DFT results

crystal & space group & case & functional & remark & result & experiment \\
\hline
LiGe3Te4 & Cmmm & - & r2SCAN+rVV10 & - & total magnetic moment per atom 0.00 Bohr magnetons per atom & - \\
Na-Cu-Al compound NaCu4Al8 & I4/mmm & NSP calculation & DFT (r2SCAN) & - & ΔE_f -0.18 eV atom⁻¹ & - \\
V15GeP64 & C2 & - & DFT (r2SCAN) & the magnetic order is undecided & maximum local magnetic moment 1.71 μ_B; magnetic polarization J 0.01 T & - \\
Fe-Co compound Fe3Co7 & C2/m & dilute P solute & DFT (r2SCAN) & - & E_sol(P) -0.50 eV; solution energy of P referenced to its chemical potential at saturation 0.87 eV; P impurity relaxation volume Ω_rel -1.3 Å3 & - \\
MgSiAsP & I212121 & interstitial Au & the study of a defect (r2SCAN, against HSE06's band edges) & - & ΔE_f of the defect at midgap under optimal growth conditions for its formation 1.35 eV; interstitial formation energy at mid-gap (elemental reference) 1.16 eV & - \\
Ag2MgGeSe4 & I-4 & - & hybrid DFT (HSE06) & - & total magnetic moment per atom 0.00 Bohr magnetons per atom & - \\
BaSr2I6 (barium strontium iodide) & C2/c & - & hybrid DFT (HSE06) & - & theoretical VBM–CBM gap 4.98 eV & - \\
Ba3Mn2O8 (barium manganese oxide) & R-3m & (0001) surface plane & the study of adsorption in HSE06+D4 (starting from r2SCAN's structures) & - & ΔE_ads(H2O) at the HSE06-D4 level -0.87 eV; ΔE_ads(NH3) at the HSE06-D4 level -0.65 eV; adsorption energy of H2O relative to that of NH3 at the HSE06-D4 level -0.22 eV & - \\
BaLa2PdO5 & P4/mbm & - & DD-r2SCANH with spin-orbit coupling & - & theoretical VBM–CBM gap 4.73 eV & - \\
Mg8Rh4B (magnesium rhodium boride) & Fd-3m & - & DFT (r2SCAN) & - & bulk modulus 83 GPa & - \\
CaIn2P2 (calcium indium phosphide) & P63/mmc & - & DFT (r2SCAN) & - & electronic part of the relative permittivity at the r²SCAN level 10.08 & - \\
Li-Ba-Bi compound Li4Ba3Bi4 & Immm & - & r2SCAN+rVV10 & - & elastic shear modulus 24 GPa; elastic modulus 57 GPa & - \\
hexagonal Fe3Ge & - & - & DFT (r2SCAN) & - & bulk modulus 141 GPa & - \\
Ba24Sr7PrO32 (barium strontium praseodymium oxide) & R3m & - & r2SCAN0 & - & density 5.90 g/cm3 & - \\
Li2MgGeTe4 & I-4 & - & HSE06+D3 & - & ΔE_f -0.68 eV atom⁻¹ & - \\
Ta4W3 & I4/mmm & (001) surface & DFT (r2SCAN) & - & γ_surf 3.18 J/m² & - \\
Zr-Cu-Pb compound Zr5CuPb3 & P63/mcm & - & r2SCAN+rVV10 & - & ΔE_f -0.41 eV atom⁻¹ & - \\
beta-NaFeO2-type MgSiN2 & - & - & hybrid DFT (HSE06) & - & theoretical E_g (direct) 6.00 eV; density 3.16 g/cm3; decomposition energy (negative if stable) -215 meV/atom & density = 3140 kg/m³ (ceramic, 300 K); MgSiN2 (Pna21): smallest direct gap = 6.35 eV (film, optical transmittance) \\
ZrTa2AlC2 (zirconium tantalum aluminum carbide) & P63/mmc & (10-10) surface plane & DFT (r2SCAN) & on (10−10), with the saddle 0.41 eV below the gas & DFT-r2SCAN reaction barrier for H2O dissociation starting from the free molecule and clean surface 0.00 eV & - \\
Ti4GaC2 & Cmcm & - & DFT (r2SCAN) & - & density 5.21 g/cm3; energy of cohesion 6.06 eV atom⁻¹; total density of states (TDOS) at E_F 0.502 per eV per atom & - \\
β-CdP2 & - & - & DFT (r2SCAN) & - & elastic shear modulus 30 GPa; elastic modulus 78 GPa & - \\
HfZr2N4 (hafnium zirconium nitride) & Pnma & - & r2SCANh & - & ΔE_f -1.77 eV atom⁻¹ & - \\
Cr5Al2C3 (chromium aluminum carbide) & R-3m & (10-11) surface plane & DFT (r2SCAN) & - & γ_surf 2.04 J/m² & - \\
Mg3MoN4 (magnesium molybdenum nitride) & Pmn21 & - & r2SCAN+rVV10 & - & mean surface energy of the equilibrium morphology 1.60 J/m²; flatness of the Wulff construction 1.16 & - \\